Simulation summary

[DFT (PBEsol)] BaZnS2 [R-3m]: lowest optical phonon frequency at Γ (imaginary shown as negative) = 78.53 cm⁻¹, relative permittivity εr (electronic contribution, averaged over directions) = 3.739, n_avg (long-wavelength limit, mean over directions) = 1.934, birefringence n∥ − n⊥ relative to the optic axis = 0.282
[r2SCAN meta-GGA] RbC2O2 [C2/m] (remark: doubtful: it relaxed to a cell whose proportions differ from the given one's by over 8%): lowest optical phonon frequency at Γ (imaginary shown as negative) = 73.49 cm⁻¹, relative permittivity εr (electronic contribution, averaged over directions) = 2.596, n_avg (long-wavelength limit, mean over directions) = 1.611
[HSE06 hybrid DFT] HfZr3Pd2 [P4mm]: heat of formation = -0.57 eV atom⁻¹
[HSE06 hybrid DFT] YNi2In [R-3m]: bulk modulus K = 80 GPa
[HSE06 hybrid DFT] InGaAl3N5 [R3m]: calculated E_gap = 2.45 eV
[WC] MgLaPd2 [P4/mmm]: volume = 19.7 A^3/atom
[PET-OMAD-S (machine-learned potential)] Cu2ZnGeTe3S [Cm], uniaxial [010] strain of +3.6%, laterally clamped: energy difference ΔE with respect to the unstrained lattice = 9.163 meV/atom, uniaxial stress σ (positive in tension) = 3.216 GPa
[PET-OMAD-S (machine-learned potential)] MgCdPt2In2 [P-4m2]: elastic tensor component C44 = 19.77 GPa, Voigt-Reuss-Hill Poisson ratio ν_VRH = 0.399, polycrystalline longitudinal elastic wave velocity vl = 3.450 km/s, polycrystalline transverse sound velocity = 1.417 km/s, Debye temperature from elastic constants = 172.7 K
[DFT-LDA] chalcopyrite ZnSnAs2: volume = 24.3 A^3/atom; vs observed: volume = 25.04 Å³/atom (diffraction)
[r2SCAN+rVV10] MoTeSe [Cm]: volume = 23.4 A^3/atom
[r2SCAN+D3(BJ)] AsOF [Pna21]: calculated min. direct gap = 4.733 eV
[DFT (PBEsol)] WAu6Sn [P4/mmm]: elastic tensor component C33 = 160.8 GPa, elastic tensor component C44 = 26.15 GPa, Voigt-Reuss-Hill Poisson ratio ν_VRH = 0.442, polycrystalline longitudinal elastic wave velocity vl = 3.219 km/s, polycrystalline transverse sound velocity = 1.035 km/s, Debye temperature from elastic constants = 134.9 K